Computed values

DFT-PBEsol predicts that MoNbSi4 [Amm2] has a computed band gap of 0.00 eV. DFT-PBE predicts that intermetallic Zr6GaSn [P-6m2] (biaxially strained by -2% in the (0001) plane) has a cell length a of 6.100 Å, a unit-cell parameter c of 5.197 Å, a ρ_calc of 7.294 g/cm3, an avg. NN distance rNN of 3.018 Å, a smallest first-neighbour distance of gallium of 3.050 Å and a maximum distance from Ga to its first-shell neighbors of 3.122 Å. DFT-PBEsol gives D019 Fe3Sn (AFM, alternating (0001) planes) an average DOS within approximately ±0.2 eV of the Fermi level of 0.956 states/eV per atom and a largest on-site spin moment of 2.141 μ_B. Experiment gives Fe3Sn (P63/mmc) an ordered moment of 2.27 μB (single crystal, for Fe, 2 K, SQUID saturation magnetisation per Fe). DFT-PBE predicts that ordered Sc0.6In0.2Al0.2N [Imm2] (biaxially strained by -1.5% in the (001) plane) has a cell length a of 3.119 Å, a b of 4.454 Å, a unit-cell parameter c of 15.88 Å, a ρ_calc of 5.217 g/cm3, an avg. NN distance rNN of 2.169 Å and a smallest first-neighbour distance of indium of 2.233 Å. DFT-HSE06 predicts that Se [P3121] (-1% uniaxial strain along [0001]) has a computed Eg^dir of 1.189 eV. Experiment gives unstrained Se (P3221) a smallest direct gap of 1.95 eV (at an unstated temperature). DFT-r2SCAN gives W2HfSnS8 (tungsten hafnium tin sulfide) [C2/m] an average DOS within approximately ±0.4 eV of the Fermi level of 0.377 states/eV per atom. DFT-r2SCAN predicts that Nb2CSi [R-3m] has an average DOS within approximately ±0.2 eV of the Fermi level of 0.594 states/eV per atom and a mean Fermi velocity ⟨vF⟩ of 4.605 10⁵ m/s. MACE-MPA-0 (machine-learned potential) predicts that ordered Zr0.5Ti0.5TaSi2 [Pmm2] has a lowest ω_opt(Γ) (< 0 if imaginary) of -52.66 1/cm.